Simulation summary

| Crystal | Symmetry | System | Theory | Refractive index n at 589 nm with electron-hole interaction | experiment |
|---|---|---|---|---|---|
| GaAl2N3 | P3m1, #156 | uniaxial [0001] strain of -3% | HSE06+BSE | 2.278 | GaAl2N3 (alloy, P63mc): refractive index 2.176 (film, in the basal plane, prism coupling at 632.8 nm) |